DFT results

Rh₃Sn₂ in P3̄m1, no. 164 | the Boltzmann equation for a metal (r2SCAN, scaled by Ziman's formula, with PBEsol's spin-orbit correction) | Ziman resistivity ρ_e-ph at T = 77 K (r²SCAN plus SOC correction, if any) 1.39 uOhm cm
AgAsSe₂ in R3̄m, no. 166 | r2SCAN+rVV10 | signed spin polarisation of the current (majority +, minority −) 0.00 % | root mean square Fermi velocity 2.75 10⁵ m/s | min. plasma freq. over all directions 0.31 eV | plasma frequency along the a axis 0.37 eV | b-axis plasma energy ħω_p 0.37 eV | plasma frequency along the c axis 0.31 eV
ordered Mg₀.₂₅Hg₀.₇₅Te in P4̄3m, no. 215 | r2SCAN+rVV10 | E_f -0.4 eV atom⁻¹
Y₄In₄O₁₁ in P1, no. 1 | r2SCAN+rVV10 | total magnetic moment per atom 0.0 μB/atom
AgSnF₆ in P1̄, no. 2 | HSEsol | largest local moment 0.67 μB | volume magnetization μ_0M 0.00 T | FM stabilisation energy against the most favourable competing order -2 meV per magnetic atom
BaCa2Y6O12 in P-6 | hybrid DFT (HSE06) | theoretical smallest valence-to-conduction band separation at the same k-point 4.59 eV
Na₂HgI₄ in I4̄2m, no. 121 | r2SCAN+rVV10 | volume 40 A^3/atom
NaMgBi₂ in I4/mmm, no. 139 | r2SCAN, with independent particles | 248 nm k value of the film 2.47 | thin-film refractive index (n) at λ = 248 nm 1.30
LaGaSn in Cmcm | DFT (r2SCAN) | intermediate principal plasma energy normalized to the largest 0.90 | fraction of incident solar radiation absorbed by a flat surface 43 % | luminous transmittance in daylight (10 nm film) 34 % | LSPR quality factor −ε′/ε″ (λ = 633 nm) 0.05 | R(633 nm) 49 % | absolute reflectance anisotropy between polarizations at 633 nm 18 points
Zr₄TaC₄ in I4/m, no. 87 | DFT (PBEsol) | volume 14 A^3/atom
L12 Pd₃Sn | r2SCAN, from the Fermi surface | average plasma frequency 2.21 eV
KFeO2 in I-42d | DFT (r2SCAN) | largest local moment 3.50 μB | volume magnetization μ_0M 0.00 T | FM stabilisation energy against the most favourable competing order -441 meV per magnetic atom; vs experiment: KFeO2 (Pbca): ordered moment = 3.91 μB (for Fe, neutron powder diffraction)